Calculated properties

formula & symmetry & case & method & volume per atom [Å³ per atom] & lab value \\
\hline
H2CdGeO4 & Pm & +0.5% biaxial strain in the (001) plane & PBEsol & 9 & - \\
Nb2O5 & Pmmn & - & LDA & 14 & Nb2O5 (C2/c): volume = 11.91 Å³/atom (diffraction) \\
Al5BN3P3 & Cm & at 3 GPa & PET-OMat-S (machine-learned potential) & 14 & - \\
CdZnTe2 & P3m1 & - & PBE & 33 & - \\
Sc4YN5 & I4/mmm & +1% uniaxial strain along [001] & PET-OMat-S (machine-learned potential) & 12 & - \\
berthierite (FeSb2S4) & Pnma & at 8 GPa & r2SCAN & 18 & FeSb2S4 (Pnma) at ambient pressure: volume = 21.77 Å³/atom (diffraction) \\
AsNbS4 & I-4 & - & r2SCAN+D3(BJ) & 26 & - \\
HfVSe4 & P2/m & +1.5% biaxial strain in the (100) plane & PBE+D3(BJ) & 22 & - \\
ScGaN2 & P4/mmm & - & PBE & 11 & - \\
Sc2GaN3 & P-3m1 & - & vdW-DF-C09 & 11 & - \\
inverse spinel MgGa2O4 & Imma & - & PBEsol & 10 & - \\
Ga3PAs2 & I-4m2 & - & PET-OMat-S (machine-learned potential) & 23 & - \\
ZrTaInC & P-6m2 & - & PBEsol & 16 & - \\
Mg2In2O5 & P63/mmc & -1% biaxial strain in the (11-20) plane & PBE & 13 & - \\
NaLiSO & P3m1 & - & r2SCAN & 16 & - \\
In2Sb2SeSTe4 & Imm2 & - & PET-OMat-S (machine-learned potential) & 29 & - \\
Fe3NiCr2O8 & C2/m & - & PBE+U & 11 & - \\
GeSi2 & Imm2 & at 1 GPa & r2SCAN & 21 & - \\
monoclinic InSe & C2/m & at 1.5 GPa & PBE+D3(BJ) & 25 & - \\
Zr4SiC & Imma & - & PBEsol & 20 & - \\
beta-Sn3N4 & P63/m & +1% biaxial strain in the (11-20) plane & LDA & 16 & - \\
zinc-blende SiGe & - & - & MS2 & 21 & - \\
Ba2NiTl2O6 & Aea2 & - & PBE+U & 17 & - \\
ZrTa2C3 & C2/c & - & PET-MAD-S 1.6 (machine-learned potential) & 12 & - \\
tetragonal PbTiO3 & - & -0.5% biaxial strain in the (110) plane & PBEsol & 12 & unstrained PbTiO3 (P4mm): volume = 12.66 Å³/atom (90 K, diffraction) \\
CsTlSnF6 & P3m1 & - & SevenNet-0 (machine-learned potential) & 21 & - \\
In4AlN5 & R3m & - & rev-vdW-DF2 & 15 & - \\
InGaN2 & Pna21 & - & PBE & 14 & - \\
GeC & R-3m & - & GFN1-xTB (tight binding) & 13 & - \\
orthorhombic tridymite (SiO2) & C2221 & +2% uniaxial strain along [001] & non-SCC DFTB (tight binding) & 14 & unstrained SiO2 (C2221): volume = 15.08 Å³/atom (diffraction) \\
SiSn & P63mc & +1% biaxial strain in the (0001) plane & CHGNet 0.3.0 (machine-learned potential) & 28 & - \\
face-centered cubic Al & - & started as I4/mmm & PET-OMat-S (machine-learned potential) & 16 & volume = 16.41 Å³/atom (diffraction) \\